Formula, Space group, System, Method, Remark, Result, expt.
Pt₁₂Pd₂Au, C2/m, -, EAM (force field), -, isotropic shear modulus μ (Hill approximation) 56.84 GPa; aggregate Young's modulus Y (VRH) 159.0 GPa; largest normal-mode wavenumber at the simulation cell's Brillouin-zone center 179.0 cm-1; mixing enthalpy with respect to R-3m Pt₄Pd and R-3m Pt₄Au -2.677 meV per atom, -
BiSbSeTe₂, R3m, -, PET-OMAD-S+D3(BJ) (machine-learned potential), -, E_f -0.24 eV per atom, -
ordered Mg₀.₅Hg₀.₅S, P-4m2, -, DFT (PBE), -, unit cell dimension a 4.156 Å; c 5.759 Å, -
Mo₃B, Cmcm, "N on the B site (N(B)), 1 of 6 replaced", optB88-vdW, -, DOS within ~0.4 eV of EF 0.680 states/eV per atom, -
Au₃Zn, Pm-3m, "(111) surface plane, 11.6 Å slab", DFT (PBEsol), -, theoretical E_gap 0.00 eV, -
ordered Hf₀.₅Zr₀.₅O₂, P2₁/m, "(010) surface plane, 7.2 Å slab", DFT (PBE), -, theoretical E_gap 3.63 eV, -
orthorhombic nickel monosilicide, Pnma, "Ge on the Si site (Ge(Si)), 1 of 16 replaced", DFT (PBEsol), -, unit cell dimension a 5.108 Å; cell parameter along the b axis 3.371 Å; c 5.521 Å; mean distance between the dopant and its 8 nearest neighbours 2.458 Å; ΔV_atom/V_atom 0.716 %, -
HfTa₂Nb₃N₆, Pm, "neutral Ta-on-Nb antisite (Ta(Nb)) (site 2 of 3), supercell of 24 atoms", DFT (PBEsol), -, DOS within ~0.4 eV of EF 0.271 states/eV per atom, -
Zr₃Mo₃Bi₂, R32, "neutral Bi monovacancy (V(Bi)), supercell of 32 atoms", DFT (PBE), -, DOS within ~0.4 eV of EF 0.862 states/eV per atom, -
ordered Al₀.₇₅Ga₀.₂₅P₀.₇₅As₀.₂₅, Amm2, -, GFN1-xTB (tight binding), -, V/N 21.7 Å³/atom, -
ordered Cs₀.₅K₀.₅Cl, P4/mmm, -, PW91, -, mixing enthalpy with respect to Fm-3m KCl and Fm-3m CsCl 37.45 meV per atom, -
CoNiRuSi₆, Imm2, -, PET-OMat-S (machine-learned potential), -, V/N 13.8 Å³/atom, -
CoCuAl2, P4/mmm, -, DFT (PBEsol), -, DOS within ~0.2 eV of EF 0.422 states/eV per atom; average vF 5.122 10⁵ m/s; electron spin polarization in an energy window around EF 0.00 %; largest single-site spin moment (m_max) 0.432 μ_B, -
ordered Ga₀.₆In₀.₄Sb, R3m, "(11-20) surface plane, 6.7 Å slab", DFT-LDA, -, electron affinity χ 4.65 eV, -
CsCl-type MgAg, -, -, PBE+D4, -, V/N 18.2 Å³/atom, volume 18.00 Å³/atom (diffraction)
ordered Ga₀.₅Al₀.₅P, -, "film with its surfaces parallel to the (11-20) planes, thickness ≈ 8 Å, indexed as {110} in the underlying cubic cell, Sb substituted for the outermost P", DFT (PBE), -, E_vac − E_VBM 4.17 eV, -
WAl12, Im-3, "(001) surface, 11.3 Å film", DFT (PBE), -, workfunction 4.04 eV, -
TiPdSi₂, Pmn2₁, "(100) surface plane, 5.9 Å slab", r2SCAN+rVV10, -, workfunction 4.66 eV, -
cubic cadmium monosulfide, F-43m, "(110) surface plane, 16.5 Å slab", HSEsol, -, electron affinity χ 4.45 eV, CdS (P63mc): electron affinity 4.5 eV
tetragonal γ-lithium aluminium oxide, -, "(001) surface plane, 7.8 Å slab", SevenNet-l3i5 (machine-learned potential), -, surface energy γ 1.60 J m-2, -
Ta₅NbN₆, Pmm2, "O on the N site (O(N)) (site 3 of 4), 1 of 12 replaced", DFT (PBEsol), -, substitutional energy -0.42 eV, -
ordered Cd₀.₅Zn₀.₅SnO₃, R3, -, MACE-MPA-0 (machine-learned potential), -, V/N 12.7 Å³/atom, -
L12 AuCu3, Pm-3m, "(111) surface, 10.9 Å film", DFT (PBE), -, workfunction 4.85 eV, -
D022 vanadium trialuminide, I4/mmm, -, r2SCAN meta-GGA, -, DOS within ~0.4 eV of EF 0.209 states/eV per atom, -
nickel cobalt sulphide, I4₁/amd, -, DFT (PBEsol), -, DOS within ~0.4 eV of EF 0.519 states/eV per atom, -
Ni₂GaSb, Pmn2₁, "(100) surface plane, 7.3 Å slab", DFT (PBE), doubtful: it includes the strain energy of another functional's geometry, surface energy γ 1.01 J m-2, -
rock-salt magnesium monosulfide, Fm-3m, "neutral S monovacancy (V(S)), S-rich limit, 32-atom supercell", WC, doubtful: it includes the strain energy of another functional's geometry, E_f 4.35 eV, -
ordered In₀.₅Ga₀.₅Se₀.₅Te₀.₅, R3m, -, r2SCAN+D3(BJ), -, unit cell dimension a 4.046 Å; c 25.34 Å; crystallographic density Dx 5.424 g/cm3; avg. NN distance rNN 2.632 Å; average interlayer spacing 8.447 Å, -
HfSi2N4, Cc, -, DFT (PBE), -, mean interatomic distance between hafnium and its 4 nearest neighbouring atoms 2.098 Å, -
GaAl₃N₃P, P3m1, "(11-20) surface plane, 5.0 Å slab", revPBE, -, E_vac − E_VBM 4.98 eV, -
HfZr₂Sn₃N₈, C2/m, -, PET-OMat-S (machine-learned potential), -, bulk modulus B0 171 GPa, -
ordered Mg₀.₂₅Zn₀.₇₅O, Cm, -, DFT (PBE), -, theoretical largest Eg near the Fermi energy 1.282 eV; theoretical E_gap (HOMO-LUMO) 1.282 eV, "Mg0.25Zn0.75O (alloy, P63mc): band gap 3.83 eV (film, optical absorption)"